formula  space group  case  method  remark  result  observed
hexagonal CaAgGe  P6_3/mmc  -  MACE-MPA-0 (machine-learned potential)  -  bulk modulus 49 GPa  -
monoclinic SnS  P2_1/m  -  DFT-HSE06  -  theoretical band gap 0.66 eV  SnS (orthorhombic, Pnma): band gap = 1.1 eV (approximate)
monoclinic MoPAs  C2/m  -  r2SCAN+SOC  -  volume 15.7 Å³ per atom  -
tetragonal Ge3Si2C  I-4m2  ε_biax = +1% in the (001) plane  DFT (LDA)  -  density of states within about 0.2 eV of the Fermi level 0.039 states/eV per atom  -
monoclinic SiGe  P2_1  -  N12-SX  -  theoretical band gap 1.41 eV  Si0.5Ge0.5 (alloy, amorphous): optical gap = 1.43 eV (film, hydrogenated a-Si,Ge:H, about 50 at.% Ge, magnetron sputtered, Tauc plot)
LiNbO3-type MgTiO3  R3c  ε_biax = +1% in the (10-10) plane  DFT-HSE06  -  volume 10.3 Å³ per atom  unstrained MgTiO3 (R-3): volume = 10.25 Å³/atom (diffraction)
monoclinic In4PAs3  Pm  -  DFT (LDA)  -  volume 26.7 Å³ per atom  -
trigonal BaSr3Al8  P3m1  -  DFT-PBEsol  -  bulk modulus 49 GPa  -
cubic W2ZnO4  Fd-3m  ε_biax = -1.5% in the (111) plane  DFT-HSE06  -  theoretical band gap 0.00 eV  -
CsHF2  R-3m  -  DFT-r2SCAN  -  lattice constant a 4.650 Å; lattice constant c 14.99 Å; density 3.050 g/cm³; mean distance to the nearest neighbour 1.605 Å  CsHF2 (tetragonal, I4/mcm): density = 3.86 g/cm³ (298 K)
monoclinic Zr8AgAuIn2  C2/m  ε_biax = +1% in the (001) plane  DFT-r2SCAN  -  theoretical band gap 0.00 eV  -
cubic YCuPdIn  F-43m  -  BEEF-vdW  -  formation energy -0.56 eV per atom  -
orthorhombic ZrNi2Si2  Fmmm  -  HISS  -  volume 13.3 Å³ per atom  ZrNi2Si2 (I4/mmm): volume = 13.61 Å³/atom (diffraction)
trigonal Mg2Pb4Se5Te  P3m1  -  DFT-r2SCAN  without LO-TO splitting  highest zone-center phonon frequency 280 cm⁻¹  -
Ga4Al3N5AsP  Cm  -  DFT-PBEsol  -  density of states within about 0.4 eV of the Fermi level 0.072 states/eV per atom; energy of mixing from Ga4Al3N5P2 and Ga4Al3N5As2 in the Cm structure 1.483 meV/atom  -
BeZn4Se2Te3  Cm  at 1 GPa  GW (G0W0@HSE06)  -  theoretical smallest direct gap 2.777 eV  -
orthorhombic BaLaCuS2Se  Cmcm  -  DFT-r2SCAN  -  mean electron effective mass 0.71 electron masses  -
NaFeS3  R-3  +2% biaxial strain in the (0001) plane  PET-MAD-S 1.6 (machine-learned potential)  doubtful: it relaxed to a cell whose proportions differ from the given one's by over 8%  lowest optical phonon at the zone centre (negative if imaginary) 59.36 cm⁻¹  -
PbSnSSe  R3m  -3% biaxial strain in the (0001) plane  SevenNet-0 (machine-learned potential)  -  volume 27.4 Å³ per atom  -
tetragonal LiO  P4_2/mnm  -  AM05  -  lowest optical phonon at the zone centre (negative if imaginary) 99.04 cm⁻¹  -
orthorhombic ZrTiC  Pmmn  -  DFT-r2SCAN  -  density of states within about 0.2 eV of the Fermi level 0.659 states/eV per atom; Drude plasma energy (mean over directions) 3.269 eV; resistivity times mean free path, ρλ (mean over directions) 13.65 10⁻¹⁶ Ω m²  -
wurtzite-kesterite Ag2ZnSiS4  -  ε_biax = +3% in the (010) plane  DFT-PBEsol  -  lowest optical phonon at the zone centre (negative if imaginary) 30.39 cm⁻¹; mean electronic relative permittivity 6.804; long-wavelength refractive index (mean over directions) 2.608  -
NbWAl  Fmm2  -  DFT-PBEsol  without LO-TO splitting  highest zone-center phonon frequency 342 cm⁻¹  -
orthorhombic VRuPtAu  Pmmm  -  DFT-PBEsol  without LO-TO splitting  highest zone-center phonon frequency 225 cm⁻¹  -
MgZn3Se3Te  R3m  -  mBEEF  -  mean electron effective mass 0.16 electron masses  -
tetragonal rutile SnO2  -  -  DFT-HSE06  -  lowest optical phonon at the zone centre (negative if imaginary) 129.1 cm⁻¹  -
NbRuSb half-Heusler  -  -  HSEsol  -  theoretical smallest direct gap 2.305 eV  -
monoclinic GaAl3N4  C2/m  under an applied pressure of 4 GPa  DFT-r2SCAN  -  volume 8.4 Å³ per atom  -
BeCu2Br2Cl2  Fmm2  -  PBEsol+D3(BJ)  -  mean electron effective mass 0.28 electron masses  -
TiRh5  Cmmm  +1% uniaxial strain along [001]  HISS  -  theoretical band gap 0.00 eV  -
monoclinic SnSi2Ge2  Cm  -  PET-OMAD-S (machine-learned potential)  -  lowest optical phonon at the zone centre (negative if imaginary) 49.80 cm⁻¹  -
stannite-type Cu2MnSnS4  -  ε_biax = +1.5% in the (110) plane, all other strains zero  DFT-r2SCAN  -  largest spin moment on one atom 4.344 μB; energy relative to the unstrained cell 4.551 meV/atom; mean in-plane stress, positive in tension 2.341 GPa  Cu2MnSnS4 (I-42m): ordered moment = 4.28 μB (for Mn, at 2 K, by neutron diffraction, on a single crystal)